Calculated properties

HSE06+D3 predicts that β-PbO [Pbcm, orthorhombic] (uniaxially strained by -1.6% along [001]) has a unit-cell parameter a of 6.068 Å, a lattice parameter b of 5.700 Å, a unit-cell edge length c of 4.627 Å, a crystal density of 9.263 g/cm^3, an average nearest-neighbor distance of 2.222 Å and a shortest Pb–X distance (X in the first shell) of 2.222 Å. Experiment gives PbO (Pbcm) a = 5.893, b = 5.49, c = 4.753 Å (diffraction, on the paper's own axes). Experiment gives unstrained PbO (massicot, β, Pbcm) a density of 9520 kg/m³. HSE06 gives Na2CN2 [C2/m, monoclinic] ((001) in-plane biaxial strain of +1%) a unit-cell parameter a of 5.065 Å, a lattice parameter b of 5.038 Å, a unit-cell edge length c of 5.563 Å, a crystal density of 2.149 g/cm^3, an average nearest-neighbor distance of 1.699 Å and a shortest N–X distance (X in the first shell) of 1.232 Å. r2SCAN predicts that PbCdSn2S4 (lead cadmium tin sulfide) [I4/mmm, tetragonal] has a unit-cell parameter a of 5.806 Å, a unit-cell edge length c of 11.40 Å, a crystal density of 5.921 g/cm^3 and an average nearest-neighbor distance of 2.790 Å. r2SCAN predicts that NbW5Mo2 intermetallic [I4/mmm, tetragonal] has a unit-cell parameter a of 6.355 Å, a unit-cell edge length c of 6.357 Å, a crystal density of 15.57 g/cm^3 and an average nearest-neighbor distance of 2.752 Å. HSE06+D3 gives alpha-CF4 [C2/c, monoclinic] (under 1 GPa) a unit-cell parameter a of 8.276 Å, a lattice parameter b of 4.133 Å, a unit-cell edge length c of 8.033 Å, a crystal density of 2.431 g/cm^3, an average nearest-neighbor distance of 1.325 Å and a shortest C–X distance (X in the first shell) of 1.324 Å. Experimentally, CF4 (C2/c) has a = 8.435, b = 4.32, c = 8.48 Å (diffraction, on the paper's own axes). r2SCAN predicts that Zr2PtNiSi4 [Pm] (+3% biaxial strain in the (100) plane) has a unit-cell parameter a of 5.882 Å, a lattice parameter b of 3.147 Å, a unit-cell edge length c of 7.088 Å, a crystal density of 6.942 g/cm^3, an average nearest-neighbor distance of 2.514 Å and a shortest Ni–X distance (X in the first shell) of 2.379 Å. r2SCAN+D3(BJ) predicts that C6H8N3O5Re [P-1, triclinic] has a unit-cell parameter a of 5.041 Å, a lattice parameter b of 9.034 Å, a unit-cell edge length c of 10.49 Å, a crystal density of 2.809 g/cm^3 and an average nearest-neighbor distance of 1.228 Å. HSE06 predicts that Rb4HfS4 (rubidium hafnium sulfide) [I-42m, tetragonal] (under 4 GPa) has a unit-cell parameter a of 7.489 Å, a unit-cell edge length c of 10.71 Å, a crystal density of 3.586 g/cm^3, an average nearest-neighbor distance of 2.679 Å, a shortest Rb–X distance (X in the first shell) of 3.054 Å and a longest Rb bond length in the first coordination shell of 3.056 Å. HSE06 predicts that Pb2SnS3 (lead tin sulfide) [Pmmn, orthorhombic] ((001) in-plane biaxial strain of -1%) has a unit-cell parameter a of 4.140 Å, a lattice parameter b of 12.41 Å, a unit-cell edge length c of 6.128 Å, a crystal density of 6.639 g/cm^3, an average nearest-neighbor distance of 2.729 Å and a shortest Pb–X distance (X in the first shell) of 2.799 Å. PBEsol gives MnAu4Mg3 intermetallic [I4/mmm, tetragonal] a unit-cell parameter a of 4.559 Å, a unit-cell edge length c of 12.90 Å, a crystal density of 11.34 g/cm^3 and an average nearest-neighbor distance of 2.775 Å. r2SCAN predicts that AlBiSe [Cmc21] has a unit-cell parameter a of 3.586 Å, a lattice parameter b of 15.86 Å, a unit-cell edge length c of 6.256 Å, a crystal density of 5.879 g/cm^3 and an average nearest-neighbor distance of 2.527 Å. HSE06 gives ScAgCu2F8 [I-4] (+1.2% biaxial strain in the (001) plane) a unit-cell parameter a of 5.420 Å, a unit-cell edge length c of 10.39 Å, a crystal density of 4.702 g/cm^3, an average nearest-neighbor distance of 1.969 Å, a shortest Sc–X distance (X in the first shell) of 2.097 Å and a longest Sc bond length in the first coordination shell of 2.236 Å. r2SCAN predicts that Sc3S4 (scandium sulfide) [C2/m, monoclinic] ((010) in-plane biaxial strain of -2.25%) has a unit-cell parameter a of 11.95 Å, a lattice parameter b of 3.725 Å, a unit-cell edge length c of 6.264 Å, a crystal density of 3.195 g/cm^3, an average nearest-neighbor distance of 2.527 Å and a shortest Sc–X distance (X in the first shell) of 2.501 Å. r2SCAN gives Cu2CdIn2Se5 (copper cadmium indium selenide) [Cm, monoclinic] a unit-cell parameter a of 21.65 Å, a lattice parameter b of 4.162 Å, a unit-cell edge length c of 5.855 Å, a crystal density of 5.648 g/cm^3, an average nearest-neighbor distance of 2.477 Å and a ∠(a, c) of the conventional cell of 105.6 °. r2SCAN gives NiAgCu5 intermetallic [R3m, rhombohedral] a unit-cell parameter a of 2.599 Å, a unit-cell edge length c of 43.83 Å, a crystal density of 9.412 g/cm^3 and an average nearest-neighbor distance of 2.515 Å. r2SCAN gives Pt4CoCuAl6 intermetallic [I4/mmm, tetragonal] a unit-cell parameter a of 4.310 Å, a unit-cell edge length c of 17.63 Å, a crystal density of 10.79 g/cm^3, an average nearest-neighbor distance of 2.571 Å, a shortest Al–X distance (X in the first shell) of 2.547 Å and a longest Al bond length in the first coordination shell of 3.050 Å. HSE06 gives CsCdCoH6 (cesium cadmium cobalt hydride) [P312, trigonal] a unit-cell parameter a of 4.786 Å, a unit-cell edge length c of 6.311 Å, a crystal density of 4.117 g/cm^3, an average nearest-neighbor distance of 1.745 Å, a shortest H–X distance (X in the first shell) of 1.543 Å and a longest H bond length in the first coordination shell of 1.543 Å. r2SCAN+D3(BJ) predicts that HfZrSn2Se8 (hafnium zirconium tin selenide) [P-1, triclinic] has a unit-cell parameter a of 6.621 Å, a lattice parameter b of 7.567 Å, a unit-cell edge length c of 7.664 Å, a crystal density of 5.979 g/cm^3 and an average nearest-neighbor distance of 2.680 Å. r2SCAN predicts that In2GaAl5N8 (indium gallium aluminum nitride) [Cm, monoclinic] has a unit-cell parameter a of 11.85 Å, a lattice parameter b of 3.208 Å, a unit-cell edge length c of 11.21 Å, a crystal density of 4.844 g/cm^3, an average nearest-neighbor distance of 1.922 Å and a ∠(a, c) of the conventional cell of 118.4 °. r2SCAN gives NiIrGe2 (nickel iridium germanide) [P2_1/c, monoclinic] ((001) in-plane biaxial strain of -2.25%) a unit-cell parameter a of 6.696 Å, a lattice parameter b of 5.979 Å, a unit-cell edge length c of 5.640 Å, a crystal density of 11.65 g/cm^3, an average nearest-neighbor distance of 2.385 Å and a shortest Ge–X distance (X in the first shell) of 2.350 Å. PBEsol gives MgZrCoIn [F-43m] a unit-cell parameter a of 6.433 Å, a crystal density of 7.218 g/cm^3 and an average nearest-neighbor distance of 2.786 Å. r2SCAN+D3(BJ) predicts that O [C2/m, monoclinic] (under 6 GPa) has a unit-cell parameter a of 7.747 Å, a lattice parameter b of 5.588 Å, a unit-cell edge length c of 3.845 Å, a crystal density of 2.812 g/cm^3 and a volume change of -16.75 %. Measurements on O2 (solid, Pm-3n) at ambient pressure find a density of 1.359 g/cm³ (54.36 K, solid at melting point). r2SCAN+rVV10 gives PbS3 [P21/m] a unit-cell parameter a of 5.626 Å, a lattice parameter b of 4.012 Å, a unit-cell edge length c of 9.355 Å, a crystal density of 4.947 g/cm^3, an average nearest-neighbor distance of 2.288 Å and a ∠(a, c) of the conventional cell of 105.3 °. HSE06+D3 predicts that C6H4F8N2O6 [P-1, triclinic] has a unit-cell parameter a of 5.021 Å, a lattice parameter b of 6.336 Å, a unit-cell edge length c of 9.018 Å, a crystal density of 2.083 g/cm^3, an average nearest-neighbor distance of 1.260 Å and a shortest H–X distance (X in the first shell) of 1.089 Å. PBEsol gives a two-dimensional structure of PbFI a unit-cell parameter a of 4.135 Å, an average nearest-neighbor distance of 2.801 Å, a height difference Δz between the highest and lowest atoms of 6.133 Å, a shortest F–X distance (X in the first shell) of 2.535 Å and a longest F bond length in the first coordination shell of 2.535 Å. r2SCAN gives hexagonal Ni2In [P63/mmc] a unit-cell parameter a of 4.268 Å, a unit-cell edge length c of 5.190 Å, a crystal density of 9.418 g/cm^3, an average nearest-neighbor distance of 2.508 Å and a d_min(Ni–any atom) of 2.464 Å. Experiment gives it a = 4.2 Å (NiAs type). PBEsol gives CrAg5 intermetallic [Cmmm, orthorhombic] (parallel spins) a unit-cell parameter a of 4.051 Å, a lattice parameter b of 12.08 Å, a unit-cell edge length c of 4.039 Å, a crystal density of 9.938 g/cm^3 and an average nearest-neighbor distance of 2.840 Å. PBEsol predicts that Fe2Co7Pt3 intermetallic [Cm, monoclinic] ((001) in-plane biaxial strain of -3%) has a unit-cell parameter a of 12.81 Å, a lattice parameter b of 2.538 Å, a unit-cell edge length c of 8.486 Å, a crystal density of 13.36 g/cm^3, an average nearest-neighbor distance of 2.400 Å and a shortest Co–X distance (X in the first shell) of 2.331 Å. rVV10 predicts that VHf2SeS5 [Cm, monoclinic] (under 3 GPa) has a unit-cell parameter a of 6.137 Å, a lattice parameter b of 10.59 Å, a unit-cell edge length c of 5.626 Å, a crystal density of 5.878 g/cm^3, an average nearest-neighbor distance of 2.456 Å and a shortest V–X distance (X in the first shell) of 2.413 Å. r2SCAN gives Zr4AsSe5 [C2/m, monoclinic] ((001) in-plane biaxial strain of +1.2%) a unit-cell parameter a of 16.78 Å, a lattice parameter b of 3.862 Å, a unit-cell edge length c of 7.635 Å, a crystal density of 5.731 g/cm^3, an average nearest-neighbor distance of 2.698 Å and a shortest Zr–X distance (X in the first shell) of 2.661 Å. r2SCAN gives CdHg3MgSe5 (cadmium mercury magnesium selenide) [Imm2, orthorhombic] (under 1.5 GPa) a unit-cell parameter a of 4.314 Å, a lattice parameter b of 4.314 Å, a unit-cell edge length c of 30.08 Å, a crystal density of 6.723 g/cm^3, an average nearest-neighbor distance of 2.617 Å and a shortest Cd–X distance (X in the first shell) of 2.633 Å. HSE06+D3 predicts that C20H18 [C2, monoclinic] has a unit-cell parameter a of 11.96 Å, a lattice parameter b of 4.568 Å, a unit-cell edge length c of 13.36 Å, a crystal density of 1.261 g/cm^3, an average nearest-neighbor distance of 1.116 Å and a ∠(a, c) of the conventional cell of 111.2 °. As measured, it has a = 12.057, b = 4.742, c = 13.08 Å (single crystal, 130 K, single-crystal X-ray diffraction, on the paper's own axes).